Computed values

We ran r²SCAN on LaPd2ZnAl (space group P4/nmm) and found that its theoretical E_gap is 0.0 eV.
We ran HSE on Ti3Ni4P4 (space group Pm) and found that its theoretical E_gap is 0.0 eV.
We ran HSE on KAt (space group Fm-3m) and found that its theoretical E_gap is 3.9 eV.
We ran HSE on NaTl₃Cu₄Te₂O₁₂ (space group #12) and found that its theoretical E_gap is 3.1 eV.
We ran HSE on copper(II) selenite (CuSeO₃) (space group #61) and found that its theoretical E_gap is 3.5 eV. When CuSeO3 (phase not stated) is measured, the band gap is 3.9 eV.
We ran r²SCAN on Co₃(C₄O₄)₂(OH)₂ (space group #12) and found that its theoretical E_gap is 1.1 eV.
We ran HSE on BaBiSe3 (space group P212121) and found that its theoretical E_gap is 1.2 eV. In experiments on it, the band gap is 0.9 eV (orthorhombic BaBiSe3 type, powder, 300 K, diffuse reflectance).
When C₃H₅N₅O₆ (space group #2) is calculated with HSE, the theoretical E_gap is 3.6 eV.
When Cs2NaCoO4 (space group P21/m) is calculated with HSE, the theoretical E_gap is 2.9 eV.
We ran r²SCAN on Zr₂V₄Fe₃C₃ (space group #15) and found that its theoretical E_gap is 0.0 eV.
We ran HSE on Cs2TlIrF6 (space group Fm-3m) and found that its theoretical E_gap is 4.2 eV.
When CoPtZnGa (space group #216) is calculated with r²SCAN, the theoretical E_gap is 0.0 eV.
When RbCaInBr6 (space group P-31c) is calculated with HSE, the theoretical E_gap is 4.1 eV.
When KTl3Co2Cl8 (space group P-3m1) is calculated with HSE, the theoretical E_gap is 4.5 eV.
We ran GW (G₀W₀@r2SCAN) on zinc metatitanate (ZnTiO₃) (space group #167) and found that its theoretical E_gap is 4.2 eV. When ZnTiO3 (R-3) is measured, the band gap is 3.1 eV.
When Sc₃Ni (space group #62) is calculated with r²SCAN, the theoretical E_gap is 0.0 eV.
When NaEu(CO₃)₂ (space group #26) is calculated with r²SCAN, the theoretical E_gap is 0.3 eV.
We ran HSE on Cu₃(SeO₃)₂I₂ (space group #12) and found that its theoretical E_gap is 2.1 eV.
We ran r²SCAN on La₂Ir₃Si (space group #166) and found that its theoretical E_gap is 0.0 eV.
When CaLa₂YCo (space group #123) is calculated with r²SCAN, the theoretical E_gap is 0.0 eV.
We ran r2SCAN+rVV10 on Tl₃U₂PuTe₆ (space group #12) and found that its theoretical E_gap is 0.2 eV.
We ran GW (G₀W₀@r2SCAN) on paralstonite barium calcium carbonate and found that its theoretical E_gap is 7.8 eV.
When Li3Y3NpTe8 (space group R-3m) is calculated with HSE, the theoretical E_gap is 1.4 eV.
We ran HSE on BaLaFeTiO6 (space group F-43m) and found that its theoretical E_gap is 3.4 eV.